First-principles data

With r²SCAN+rVV10, we obtain for Rb2CuInCl6 (P-3m1) a crystallographic density D_x of 3.60 g/cm³, an energy relative to competing phases of 37 meV atom⁻¹ and a cohesion energy of 3.28 eV per atom.
With r²SCAN+U+V (U and V by linear response), we obtain for tetragonal Tl₂NiCoCl₆ (thallium nickel cobalt chloride) (P4/mmm, tetragonal) (element: Co) a largest atomic magnetic moment from r²SCAN+U+V of 2.72 μ_B.
Calculations on Cs2PdCl6 (Fm-3m) with r²SCAN+rVV10 yield a crystallographic density D_x of 3.75 g/cm³, an energy relative to competing phases of -76 meV atom⁻¹ and a cohesion energy of 3.07 eV per atom.
Calculations on BaCu2Te2 (I4/mmm) with r2SCAN yield a ΔE_f of -0.81 eV per atom.
Calculations on rhombohedral CdSc(CO₃)₂ (R3̄, rhombohedral) with r2SCAN yield a ΔE_f of -1.87 eV per atom.
With PBE, we obtain for cubic CsCaYCl₆ (cesium calcium yttrium chloride) (F4̄3m, cubic) a ΔE_f of -2.33 eV per atom.
Calculations on orthorhombic MgPdP (magnesium palladium phosphide) (Pnma, orthorhombic) with r2SCAN yield a total magnetic moment per atom of 0.00 Bohr magnetons per atom.
Calculations on Rb2OsO5 (P63/mmc) with PBE yield a ΔE_f of -1.39 eV per atom.
With r2SCAN, we obtain for tetragonal UN₂ (uranium nitride) (I4₁/acd, tetragonal) a total magnetic moment per atom of 0.00 Bohr magnetons per atom.
With PBE0, we obtain for tetragonal NaLi₂AlF₆ (sodium lithium aluminum fluoride) (I4₁/acd, tetragonal) a total magnetic moment per atom of 0.00 Bohr magnetons per atom.
Calculations on AlPO4 (P21) with DD-r²SCANH yield a calculated energy gap of 10.62 eV. In the lab, AlPO4 (phase not stated) shows an optical gap of 8.1 eV.
With HSE06, we obtain for Cs4Ag3Au (P4/mmm) a calculated energy gap of 0.00 eV.
Calculations on rhombohedral SiC (R3̄m, rhombohedral) with PBE yield a volume per atom of 11.1 Å³ per atom. Experiment gives SiC (R3m) a volume of 10.33 Å³/atom (diffraction).
Calculations on cubic PtZn intermetallic (Pm3̄m, cubic) (spin polarisation off) with r2SCAN yield a ΔE_f of -0.58 eV per atom.
Calculations on Cu6TaNbTe8 (P-4m2) with HSEsol yield a total magnetic moment per atom of 0.00 Bohr magnetons per atom.
With r2SCAN, we obtain for tetragonal Ni₁₅Al₄Sb (nickel aluminum antimonide) (P4/mmm, tetragonal) a ΔE_f of -0.36 eV per atom.
Calculations on triclinic Li₃RhO₃ (lithium rhodium oxide) (P1̄, triclinic) with r2SCAN yield a volume per atom of 8.8 Å³ per atom.
Calculations on orthorhombic K₂Fe₅S₆ (potassium iron sulfide) (F222, orthorhombic) with r2SCAN yield a crystallographic density D_x of 3.11 g/cm³, an energy relative to competing phases of 10 meV atom⁻¹ and a cohesion energy of 4.12 eV per atom.
With r2SCAN, we obtain for monoclinic SrP₂O₆ (C2, monoclinic) a calculated energy gap of 5.87 eV. When SrP2O6 (amorphous) is measured, the optical gap is 6.8 eV (metaphosphate glass, thin sample, edge at 180 nm, VUV transmission edge).
Calculations on tetragonal Li₂FeSiO₄ (I4̄, tetragonal) with r²SCAN+U yield a calculated energy gap of 2.84 eV.
With r2SCAN, we obtain for hexagonal NbMoSi₄ (niobium molybdenum silicide) (P6₂22, hexagonal) a total magnetic moment per atom of 0.00 Bohr magnetons per atom.
With DD-RSH-CAM with spin-orbit coupling, we obtain for trigonal Mg₂AlSbSe₅ (P3m1, trigonal) a calculated energy gap of 1.52 eV.
Calculations on rhombohedral WIrB₆ (tungsten iridium boride) (R3m, rhombohedral) with PBE yield a crystallographic density D_x of 9.72 g/cm³, an energy relative to competing phases of 198 meV atom⁻¹, a cohesion energy of 6.66 eV per atom and an electronic density of states at the Fermi level N(E_F) of 0.26 per eV per atom.
Calculations on tetragonal Cs₂HgPdCl₆ (cesium mercury palladium chloride) (I4/mmm, tetragonal) with HSE06 yield a calculated minimum direct band gap of 2.40 eV.
With r²SCAN+U, we obtain for rhombohedral Rb₂Co₂O₅ (rubidium cobalt oxide) (R3̄m, rhombohedral) a crystallographic density D_x of 3.97 g/cm³ and an energy relative to competing phases of 130 meV atom⁻¹.
Calculations on rhombohedral NaBiSe₂ (sodium bismuth selenide) (R3̄m, rhombohedral) with HSE06 with spin-orbit coupling yield a calculated energy gap of 1.07 eV.
With r2SCAN, we obtain for tetragonal BaCaMn₂Ge₂ (barium calcium manganese germanide) (P4/nmm, tetragonal) a volume per atom of 24.2 Å³ per atom.
With r2SCAN, we obtain for GdRe4GeB (Cmmm) a crystallographic density D_x of 15.11 g/cm³, an energy relative to competing phases of 130 meV atom⁻¹, a cohesion energy of 6.58 eV per atom and an electronic density of states at the Fermi level N(E_F) of 0.34 per eV per atom.
With r2SCAN, we obtain for tetragonal TmPO₄ (I4₁/amd, tetragonal) a ΔE_f of -3.34 eV per atom. In the lab, TmPO4 (I41/amd) shows a formation enthalpy of -1965 kJ/mol (powder, 298.15 K, oxide-melt solution calorimetry).
Calculations on L12 Pt₃In (Pm3̄m, cubic) with PBE yield a crystallographic density D_x of 17.51 g/cm³, an energy relative to competing phases of -44 meV atom⁻¹, a cohesion energy of 5.09 eV per atom and an electronic density of states at the Fermi level N(E_F) of 0.86 per eV per atom. Experiment gives it a density of 18.33 g/cm³ (yixunite).
With HSE06, we obtain for tetragonal Li₂Co₄O₅ (lithium cobalt oxide) (I4̄m2, tetragonal) a calculated energy gap of 2.82 eV.
Calculations on tetragonal CsInI₂ (cesium indium iodide) (P4/nmm, tetragonal) with HSE06 yield a total magnetic moment per atom of 0.00 Bohr magnetons per atom.